[HLE17] In3GaP4 (I212121), Sn substituting for In (site 3 of 3), 1 in 12: calculated widest band gap in the vicinity of the Fermi level = 0.865 eV, calculated HOMO-LUMO gap = 0.000 eV [expt.: In0.75Ga0.25P (P63mc): band gap 1.6 eV (nanostructure, 10 K, photoluminescence assigned to band-to-band emission)]
[PBEsol] Sc3In2Al3N8 (P3m1), neutral In vacancy (site 2 of 2), 48-atom cell: net μ_spin per cell = 2.999 μB, largest local magnetic moment (spin contribution) = 0.665 μB
[HSE06] Ni8P(110) surface (I4/mmm), 10.3 Å slab (remark: doubtful: the cells may be in different spin or electronic states, so their differences needn't come from the stated change): average DOS within approximately ±0.2 eV of the Fermi level = 0.267 states/eV per atom, near-EF spin polarization = 8.19 %, largest local magnetic moment (spin contribution) = 0.902 μB
[PBEsol] FePdP(100) surface (P4/nmm), 5.4 Å slab: average DOS within approximately ±0.2 eV of the Fermi level = 0.928 states/eV per atom, near-EF spin polarization = -34.87 %, largest local magnetic moment (spin contribution) = 1.818 μB
[PBEsol] PtPd9Ag2 (P4/mmm), Zn_Ag, 1/4 substitution: average DOS within approximately ±0.4 eV of the Fermi level = 1.277 states/eV per atom
[HSE06] MgZr3N4(100) surface (I4/mmm), 6.8 Å slab: calculated band-gap energy = 0.00 eV
[HSE06+D3(BJ)] Hf2Zr2S7Te (Pm), substitutional vanadium impurity at the Zr site (next to 4 S and 2 Te), 1/4 substitution: average DOS within approximately ±0.4 eV of the Fermi level = 0.071 states/eV per atom, near-EF spin polarization = 28.21 %, net μ_spin per cell = 1.691 μB, largest local magnetic moment (spin contribution) = 1.750 μB
[r2SCAN] Ba2Au4Sn3Sb (C222), In_Au (site 1 of 3), 1/12 substitution (remark: doubtful): substitutional energy = 0.12 eV
[rVV10] PbZnSeTe (P3m1), free-standing 2D crystal, 1 layer thick: formation enthalpy = -0.20 eV per atom
[HSE06] Sr2RhGa (R3m), Sn substituting for Ga, 1 in 7: substitutional energy = 0.17 eV
[HSE06] LaSbO4 (I41/a): calculated band-gap energy = 4.59 eV
[r2SCAN] chalcopyrite CuGaSe2 (I-42d), Na_Cu, 1/8 substitution: substitutional energy = -1.12 eV
[LDA] α-NaAlH4, Al_Na (q = 0), vs. pure elements, 60 atoms/cell (remark: doubtful: it includes the strain energy of another functional's geometry): ΔEf = 2.60 eV
[PBEsol] PdS(11-20) surface (P63/mmc), 9.0 Å slab: surface energy = 0.64 J m⁻²
[PBEsol] Co8Pt3 (C2/m) (remark: without LO-TO splitting): highest optical phonon frequency at Γ = 250 cm⁻¹
[SevenNet-l3i5 (machine-learned potential)] Ta5Fe(110) surface (P4/mmm), 4.5 Å slab: surface energy = 1.72 J m⁻²
[r2SCAN] Ti8ZnSb2 (C2/m): formation enthalpy = -0.28 eV per atom
[r2SCAN] RhAu4, (101) slab, film thickness ~10 Å, {531}-oriented with respect to the parent cubic axes, Ag in place of the outermost Au: calculated band-gap energy = 0.00 eV
[PET-MAD-S 1.6 (machine-learned potential)] Cu3AsS4 (I-42m), Se_Cu (site 1 of 2), 1/12 substitution: substitutional energy = 2.27 eV
[MS-B86bl] HfZrO (Cmmm): average DOS within approximately ±0.4 eV of the Fermi level = 0.499 states/eV per atom
[LDA] TaCoTe2 (P21/c): average DOS within approximately ±0.4 eV of the Fermi level = 0.732 states/eV per atom
[r2SCAN] FePt4Zn(110) surface (P4/mmm), 5.8 Å slab (remark: doubtful: it includes the strain energy of another functional's geometry): surface energy = 2.07 J m⁻²
[r2SCAN] Hf3ZrIn3 (P63/m): average DOS within approximately ±0.4 eV of the Fermi level = 0.637 states/eV per atom
[HSE06] Y2Mo2O7 (I41/amd): largest local magnetic moment (spin contribution) = 1.328 μB
[HSE06] CsNO2 (P3121), Ge_N, 5.56% Ge-doped: calculated HOMO-LUMO gap = 2.230 eV, net μ_spin per cell = 1 μB, largest local magnetic moment (spin contribution) = 0.229 μB
[LDA] ReSSe (I-4m2), N_S, 1/8 substitution: calculated widest band gap in the vicinity of the Fermi level = 0.295 eV, calculated HOMO-LUMO gap = 0.000 eV [expt.: undoped ReSSe (alloy, P-1): optical gap 1.39 eV (exciton peak in optical absorption)]
[vdW-DF-cx] MgV2O4 (I41/amd), Bi substituting for V, 1 in 8: average DOS within approximately ±0.4 eV of the Fermi level = 0.658 states/eV per atom, near-EF spin polarization = 4.95 %, net μ_spin per cell = 1.744 μB, largest local magnetic moment (spin contribution) = 1.614 μB
[r2SCAN+D4] InGa2PAs2 (Cm): calculated widest band gap in the vicinity of the Fermi level = 0.909 eV, calculated HOMO-LUMO gap = 0.909 eV
[r2SCAN+D4] In2TeSe (Cm), free-standing 2D crystal, 2-layer stack: electron band mass = 0.38 m_0
[r2SCAN+D3(BJ)-ATM+SOC] Sc2ZrAl5(100) surface (I4/mmm), 10.2 Å slab: work function φ = 3.82 eV
[r2SCAN] Cu2Hg4Al2TeSe7 (Pm): mean separation ⟨d⟩ between tellurium and its 4 closest neighbors = 2.687 Å, mean separation ⟨d⟩ between selenium and its 4 closest neighbors = 2.560 Å
[N12] Ni2SnAs (Pmmn), Cd_Sn, 1/8 substitution: average DOS within approximately ±0.4 eV of the Fermi level = 0.502 states/eV per atom